Computed values

delafossite AgFeO2 [R-3m] | r²SCAN+U (remark: without LO-TO splitting) | ω_max(Γ) 633 1/cm [observed: highest zone-centre phonon 645 cm⁻¹ (3R delafossite, single crystal, 300 K, Raman spectroscopy)]
BiOSe [I4/mmm] | DFT (r2SCAN) (remark: without LO-TO splitting) | ω_max(Γ) 398 1/cm
FNPd [P-1] | r²SCAN+rVV10 (remark: without LO-TO splitting) | ω_max(Γ) 2259 1/cm
jeppeite (K2O13Ti6) | DFT (r2SCAN) (remark: without LO-TO splitting) | ω_max(Γ) 918 1/cm
O12PtSr4Zr3 [P-1] | DFT (r2SCAN) (remark: without LO-TO splitting) | ω_max(Γ) 805 1/cm
Cr2Ge2O7 [C2/m] | r²SCAN+U (remark: has imaginary modes; without LO-TO splitting) | ω_max(Γ) 1111 1/cm
Pt3CrO8 [P63mc] | DFT (r2SCAN) (remark: without LO-TO splitting) | ω_max(Γ) 630 1/cm
GeTeSe [P1] | r²SCAN+rVV10 (remark: without LO-TO splitting) | ω_max(Γ) 293 1/cm